Simulation summary

Compound	Space group	Case	Functional	Result	expt.
ordered Bi2Te1.5Se1.5	-	2D sheet	DFT-PBE	lattice parameter along the a axis 4.299 angstrom; b 7.454 angstrom; average distance from each atom to its closest neighbor 2.979 angstrom; geometric thickness (center to center of the outermost atoms) 7.443 angstrom; shortest Se–X distance (X in the first shell) 2.874 angstrom; longest Se bond length in the first coordination shell 3.159 angstrom	-
SiGe	P3m1	at 1 GPa	DFT-PBEsol	lattice parameter along the a axis 3.916 angstrom; lattice constant c 9.583 angstrom; ρ_calc 3.943 g cm⁻³; average distance from each atom to its closest neighbor 2.380 angstrom; shortest Ge–X distance (X in the first shell) 2.397 angstrom; longest Ge bond length in the first coordination shell 2.446 angstrom	-
Fe2Si	P63/mmc, No. 194	-	DFT-PBEsol	lattice parameter along the a axis 3.954 angstrom; lattice constant c 4.799 angstrom; ρ_calc 7.142 g cm⁻³; average distance from each atom to its closest neighbor 2.322 angstrom	Fe2Si (phase not stated): density 7 g/cm³
Sn2GeTe3	P-3m1, No. 164	-	DFT-PBEsol	lattice parameter along the a axis 4.346 angstrom; lattice constant c 10.73 angstrom; ρ_calc 6.552 g cm⁻³; average distance from each atom to its closest neighbor 3.057 angstrom	-
monoclinic CsHSO4	-	-1.5% (100) biaxial strain	DFT-PBE	lattice parameter along the a axis 8.452 angstrom; b 5.895 angstrom; lattice constant c 11.14 angstrom; ρ_calc 3.153 g cm⁻³; average distance from each atom to its closest neighbor 1.584 angstrom; shortest O–X distance (X in the first shell) 1.031 angstrom	CsHSO4 (P21/c): a = 8.214, b = 5.809, c = 10.984 Å (296 K, X-ray diffraction, on the paper's own axes); unstrained CsHSO4 (P21/c): density 3.35 g/cm³
NaMnF5	C2/c, No. 15	-	PBE+U	lattice parameter along the a axis 8.984 angstrom; b 6.585 angstrom; lattice constant c 7.469 angstrom; conventional unit cell angle β 114.7 °	-
ordered AlTe0.25Se0.5S0.25	P3m1, No. 156	uniaxial strain ε = +0.8% along [1-100]	PBE+D3(BJ)	lattice parameter along the a axis 3.791 angstrom; lattice constant c 16.32 angstrom; ρ_calc 3.496 g cm⁻³; average distance from each atom to its closest neighbor 2.472 angstrom; shortest Te–X distance (X in the first shell) 2.606 angstrom; longest Te bond length in the first coordination shell 2.609 angstrom	-
ordered In0.25Ga0.75Se0.5S0.5	P3m1, No. 156	-2.25% (0001) biaxial strain	PBE+D3(BJ)	lattice parameter along the a axis 3.671 angstrom; lattice constant c 16.10 angstrom; ρ_calc 4.827 g cm⁻³; average distance from each atom to its closest neighbor 2.442 angstrom; shortest Ga–X distance (X in the first shell) 2.372 angstrom; longest Ga bond length in the first coordination shell 2.612 angstrom	-
Li2AuSb	F-43m	+0.8% uniaxial strain along [111]	DFT-r2SCAN	lattice parameter along the a axis 6.555 angstrom; ρ_calc 7.843 g cm⁻³; average distance from each atom to its closest neighbor 2.831 angstrom; shortest Au–X distance (X in the first shell) 2.829 angstrom; longest Au bond length in the first coordination shell 2.868 angstrom; mean lateral strain ε_lat -0.147 %	unstrained Li2AuSb (F-43m): a = 6.442 Å (Li2EX series)
Pt6GeSi2	P31m, No. 157	at a pressure of 4 GPa	DFT-PBEsol	lattice parameter along the a axis 6.582 angstrom; lattice constant c 3.469 angstrom; ρ_calc 16.58 g cm⁻³; average distance from each atom to its closest neighbor 2.427 angstrom; shortest Pt–X distance (X in the first shell) 2.357 angstrom; longest Pt bond length in the first coordination shell 2.860 angstrom	-
pyrochlore In2Mn2O7	-	non-spin-polarized	DFT-PBEsol	lattice parameter along the a axis 9.687 angstrom; ρ_calc 6.598 g cm⁻³; average distance from each atom to its closest neighbor 1.921 angstrom	In2Mn2O7 (Fd-3m): a = 9.717 Å
Ge2BiSbTe5	R3m, No. 160	-	rev-vdW-DF2	lattice parameter along the a axis 4.261 angstrom; lattice constant c 53.66 angstrom; ρ_calc 6.579 g cm⁻³; average distance from each atom to its closest neighbor 2.973 angstrom; shortest Bi–X distance (X in the first shell) 3.084 angstrom; longest Bi bond length in the first coordination shell 3.211 angstrom	-